formula & space group & case & experimental value & functional & remark & result \\
\hline
TaNbTe$_5$Se$_3$ & P1, no. 1 & - & - & PBE+SOC & doubtful: it includes the strain energy of another functional's geometry & energy of mixing from TaNbTe8 and TaNbSe8 in the P422 structure -3.100 meV/atom \\
WMo & Cmmm, no. 65 & - & - & GGA-PBEsol & - & density of states within about 0.2 eV of the Fermi level 0.549 states/eV per atom; mean Fermi velocity 7.607 10⁵ m/s \\
wurtzite GaP(11$\bar{2}$0) & P6$_3$mc, no. 186 & slab thickness = 9.7 Å & GaP (P63mc): band gap = 2.19 eV (nanostructure, film, 10 K, photoluminescence excitation) & HSE06@PBE & - & theoretical band gap 2.3 eV \\
Rb$_2$Se$_3$ & Cmc2$_1$, no. 36 & - & - & MACE-MPA-0 (machine-learned potential) & doubtful: it relaxed to a cell whose proportions differ from the given one's by over 8% & energy of formation -0.8 eV per atom \\
MgMn$_3$F$_8$ & Immm, no. 71 & neutral oxygen interstitial, 24-atom cell, chemical potentials of the pure elements & - & r²SCAN & doubtful: it includes the strain energy of another functional's geometry & defect formation energy 1.2 eV \\
PtPdSi$_2$ & P2$_1$/m, no. 11 & - & - & GGA-PBE & - & density of states within about 0.2 eV of the Fermi level 0.249 states/eV per atom \\
GaAl$_2$P$_3$(100) & I$\bar{4}$m2, no. 119 & slab thickness = 7.8 Å & - & r²SCAN+D3(BJ) & - & ionization potential 5.9 eV \\
Ga4TeSSe2 & P3m1 & I substituting for S, 1 in 4 & - & PBE+D3(BJ) & doubtful & substitution energy 1.2 eV \\